formula	space group	system	functional	remark	result	observed
ordered InGa0.5Al0.5O3	Cm	-	PBE0@PBE	-	computed min. direct gap 3.897 eV	-
AgGaSSe	R3m	-	DFT-LDA	-	density of states N(E) averaged over approximately EF ± 0.2 eV 0.755 states/eV per atom; mean magnitude of the group velocity on the Fermi surface 3.749 10⁵ m/s	-
Y2PdInSn4	P4/mmm	-	GGA-PBEsol	-	volume 22.9 Å³ per atom	-
α-LiH2N	-	-	PET-OMAD-S (machine-learned potential)	-	volume 7.7 Å³ per atom	volume 8.13 Å³/atom (diffraction)
SrCu2As2	P-3m1	+2.4% biaxial strain parallel to (0001)	r²SCAN	-	lattice parameter a 4.151 Å; lattice parameter c 7.006 Å; mass per unit volume 5.790 g/cm³; average nearest-neighbor distance 2.555 Å; shortest Cu nearest-neighbour distance 2.408 Å; longest Cu–neighbour distance in the first coordination sphere 2.455 Å	-
rock-salt lanthanum arsenide	-	-	GGA-PBEsol	doubtful	density of states N(E) averaged over approximately EF ± 0.2 eV 0.116 states/eV per atom	-
PbSnS2	R-3m	-	PBE+SOC	-	computed min. direct gap 0.255 eV	-
calcite-type sodium nitrate	-	-	MACE-MPA-0 (machine-learned potential)	-	elastic stiffness constant C44 12.47 GPa	C44 11.3 GPa (nitratine, single crystal, 298 K)
Li3Fe3PdO8	R-3m	-	GGA-PBEsol	-	magnetization M 0.97 μ_B/atom	-
HfSnO4	Cmmm	[010] axis strained uniaxially by -2%	MACE-MPA-0 (machine-learned potential)	-	volume 12.5 Å³ per atom	-
ordered Na0.8Li0.2H	I4/mmm	-	PET-MAD-S 1.6 (machine-learned potential)	-	volume 12.6 Å³ per atom	-
ordered In1.5Al0.5O3	R3	-3.6% biaxial strain parallel to (0001)	GW (G0W0 from PBEsol)	-	computed bandgap 3.55 eV	-
InCu7O4	P2/m	pressure: 4 GPa	GGA-PBEsol	-	volume 13.1 Å³ per atom	-
CaAlMn2Bi4	Pmm2	with the lattice vectors of CaMgMn2Bi4	r²SCAN	-	magnetization M 0.00 μ_B/atom	-
forsterite (magnesium orthosilicate)	-	+1.5% [100] uniaxial strain, lateral dimensions fixed	GGA-PBE	-	hole effective mass (harmonic mean over directions) 2.278 m_0; energy relative to the unstrained structure 1.139 meV/atom; uniaxial stress (tension positive) 2.666 GPa	-
RbAgI2	P-3m1	-	GGA-PBE	-	volume 38.8 Å³ per atom	-
La2PdZn	P4/mmm	-	BLYP	-	E_f -0.59 eV atom⁻¹	-
ordered In0.5Ga0.5Se	-	sheet, isotropic in-plane strain of +4%	GGA-PBEsol	without LO-TO splitting	maximum zone-center phonon frequency (no LO-TO splitting) 255 cm⁻¹	-
L12 MnPt3	Pm-3m	-	AM05	-	volume 14.4 Å³ per atom	volume 14.83 Å³/atom (diffraction)
HfSTe	-	sheet, isotropic in-plane strain of +1.2%	GGA-PBEsol	-	WF 4.67 eV	-
TaRu2Co	P4/mmm	-	GGA-PBE	-	Debye temperature from elastic constants 424.1 K	-
Hf8C5	R-3m	-	SevenNet-l3i5 (machine-learned potential)	-	E_f -0.82 eV atom⁻¹	-
ordered PtSe1.5Te0.5	P-3m1	-	DFT-LDA	-	volume 20.9 Å³ per atom	-
CoZrN2Cl	F222	+1.2% biaxial strain parallel to (001)	MACE-MPA-0 (machine-learned potential)	doubtful	energy relative to the unstrained structure 1.292 meV/atom; mean in-plane normal stress in the tension-positive convention 1.080 GPa	-
ScCu3Al2O6	C2/m	-	GGA-PBEsol	-	conduction-band effective mass 0.68 m_0	-
LiBiZr2O6	C2/m	-	DFT-LDA	-	volume 13.4 Å³ per atom	-
rutile NiF2	P42/mnm	-0.8% biaxial strain in the (001) plane	GGA-PBE	-	magnetization M 0.00 μ_B/atom	-
TiPdNi2Si4	Pm	-	GGA-PBE	doubtful: it includes the strain energy of another functional's geometry	E_f -0.37 eV atom⁻¹	-
ScRe5Sn2C2	I4/mmm	-	GGA-PBE	-	volume 14.9 Å³ per atom	-
cubic CsCdCl3	Pm-3m	-3% biaxial strain in the (001) plane	GGA-PBEsol	-	computed bandgap 1.61 eV	unstrained CsCdCl3 (P63/mmc): optical gap 4.75 eV (optical absorption)
GaAl2As3	P3m1	+2.4% biaxial strain parallel to (0001)	r²SCAN	without LO-TO splitting	maximum zone-center phonon frequency (no LO-TO splitting) 371 cm⁻¹	-
PbGeO2Te	I4mm	-	MACE-MPA-0 (machine-learned potential)	-	lowest q = 0 optical phonon frequency ν_opt (minus sign if imaginary) 38.07 cm⁻¹	-